First-principles data

Q: What does MACE-MPA-0 (machine-learned potential) give for ZrGe3O8 (Cmmm, no. 65)?
A: The incompressibility is 184 GPa.

Task: estimate the DFT-PBE result for Co2PtGe6 (Immm, no. 71).
Answer: atomic volume 16 Å3/atom

Q: What does PET-OMat-S (machine-learned potential) give for Ti3CN2 (C2/m, no. 12)?
A: The Hill shear modulus is 178.1 GPa, the isotropic Young's modulus in the Voigt–Reuss–Hill (VRH) scheme is 433.3 GPa, the Voigt-Reuss-Hill Poisson ratio ν_VRH is 0.216, the longitudinal wave velocity of the polycrystalline aggregate is 9.742 km s⁻¹, the polycrystalline transverse sound velocity is 5.861 km s⁻¹ and the ΘD (elastic) is 901.7 K.

Task: estimate the PBE+D3(BJ) result for TiSe2 (P-3m1) (on the lattice of TiS2).
Answer: average nearest-neighbor distance 2.490 angstrom and mean distance d_avg of the 3 nearest atoms from the Se site 2.490 angstrom

Q: What does optB88-vdW give for Mo4S7Se (P3m1) (at 3 GPa)?
A: The effective mass of electrons is 0.58 m0.

Q: What does DFT-PBEsol give for ordered Mg0.5Zn0.5Se (P3m1, no. 156)?
A: The calculated bandgap energy is 1.4 eV.

Q: What does rev-vdW-DF2 give for bcc Co (remark: doubtful: the cell is unstable against strain in DFT)?
A: The C11 is 185.4 GPa, the C12 is 241.3 GPa and the C44 is 141.4 GPa.

Q: What does revTPSS give for Zr2MoRu3Si3 (Amm2) (remark: doubtful: it includes the strain energy of another functional's geometry)?
A: The enthalpy of formation is -0.8 eV/atom.

Q: What does PET-OMat-S (machine-learned potential) give for ordered Cd0.5Hg0.5Se (P-4m2, no. 115) ((001) biaxial strain, ε∥ = -4.5%, ε⊥ = 0)?
A: The ΔE vs. the undeformed cell is 39.20 meV atom⁻¹ and the mean in-plane stress (negative in compression) is -5.107 GPa.

Task: estimate the SevenNet-0 (machine-learned potential) result for In2AlAs2Sb (P3m1) (at 6 GPa).
Answer: atomic volume 27 Å3/atom

Q: What does LAK give for TiO2 (P3_221, no. 154) (-0.8% (0001) biaxial strain)?
A: The calculated bandgap energy is 4.0 eV.
Experiment gives unstrained TiO2 (anatase, I41/amd) a band gap of 3.2 eV.

Task: estimate the PET-MAD-S 1.6 (machine-learned potential) result for Ru3Ta (Pm-3m, no. 221).
Answer: incompressibility 237 GPa

Q: What does PET-OMAD-S (machine-learned potential) give for GaSb (R-3m) (at 2 GPa)?
A: The atomic volume is 22 Å3/atom.

Task: estimate the TPSS result for a two-dimensional structure of AsSbSeTe2 (remark: doubtful: it includes the strain energy of another functional's geometry).
Answer: enthalpy of formation -0.1 eV/atom

Task: estimate the hybrid DFT (HSE06) result for ordered Cd0.75Hg0.25Te (Cm, no. 8).
Answer: calculated bandgap energy 0.8 eV
In experiments on Cd0.75Hg0.25Te (alloy, F-43m), the optical gap is 1.15 eV (film, electrodeposited as x = 0.72, annealed at 300 C with Hg loss, optical absorption).

Task: estimate the GFN1-xTB (tight binding) result for ordered AlP0.5As0.5 (R3m, no. 160) (uniaxial strain ∥ [0001]: +3%).
Answer: atomic volume 22 Å3/atom